With PET-OMAD-S (machine-learned potential), we obtain for monoclinic Pd1 Pt3 Si4 (Pm, No. 6) (ε_[100] = -1.5%, uniaxial) a mean atomic volume of 15 Å^3/atom.

With r2SCAN, we obtain for orthorhombic O5 Ti1 W1 (Amm2, No. 38) (biaxially strained by -3.6% in the (001) plane) a calculated VBM–CBM gap of 0.0 eV.

Calculations on Ni2Cu3 (C2/m) (-1.5% biaxial strain in the (001) plane) with LDA yield an elastic strain energy of 4.936 meV per atom and an average in-plane stress (σ_xx + σ_yy)/2 (tensile > 0) of -4.962 GPa.

Calculations on a 2D sheet of Mo1 Te4 W1 (+2.4% in-plane biaxial strain) with PBE yield a calculated lowest direct band-gap energy E_dir of 0.884 eV.

Calculations on trigonal C1 Ge5 Pb2 Si4 (P3m1, No. 156) (at 3 gigapascals) with LDA yield a mean atomic volume of 20 Å^3/atom.

With HSE06, we obtain for SnGeTi2O8 (Pmmm) (+1.6% uniaxial strain along [001]) a calculated lowest direct band-gap energy E_dir of 3.041 eV.

Calculations on trigonal Al1 N2 Sc1 (P3m1, No. 156) (ε_[11-20] = -1.2%, uniaxial) with GW (G0W0 from PBEsol) yield a calculated lowest direct band-gap energy E_dir of 4.588 eV.

With Vashishta (force field), we obtain for zinc-blende InP (F-43m, No. 216) (ε_[111] = -2%, uniaxial) a mean atomic volume of 25 Å^3/atom. In experiments on unstrained InP (F-43m), the volume is 25.41 Å³/atom (diffraction).

Calculations on orthorhombic Nb1 O8 Ta1 V2 (Immm, No. 71) (FM ordering) with PBE yield a mean atomic volume of 11 Å^3/atom.

With PBE, we obtain for PdBi2 (Pnnm) a density of states within about 0.4 eV of the Fermi energy of 0.481 states/eV per atom.

With LDA, we obtain for monoclinic Ag7 Cu1 Ni4 Sn4 (Pm, No. 6) a calculated VBM–CBM gap of 0.0 eV.

Calculations on monoclinic S2 Se3 Sn5 (C2/m, No. 12) (in the Ge₅S₂Se₃ lattice) with r2SCAN yield an average nearest-neighbor distance of 2.736 Å and a Sn-site bond length averaged over the 6 nearest neighbours of 2.765 Å.

Calculations on trigonal C4 Ta2 Ti1 V5 (P3m1, No. 156) (biaxially strained by -1.5% in the (0001) plane) with MACE-MPA-0 (machine-learned potential) yield a mean atomic volume of 12 Å^3/atom.

With PBE, we obtain for GaAlBi2 (P-4m2) (+3% shear strain between [100] and [001]) an elastic strain energy of 2.124 meV per atom and a shearing stress of 0.721 GPa.

Calculations on NaAgO (I4/mmm) with r2SCAN yield a mean atomic volume of 17 Å^3/atom. Experiment gives it a volume of 17.43 Å³/atom (diffraction).

With PBE, we obtain for orthorhombic Hf1 N1 Ti1 (Cmmm, No. 65) (biaxially strained by -1% in the (010) plane) a mean atomic volume of 14 Å^3/atom.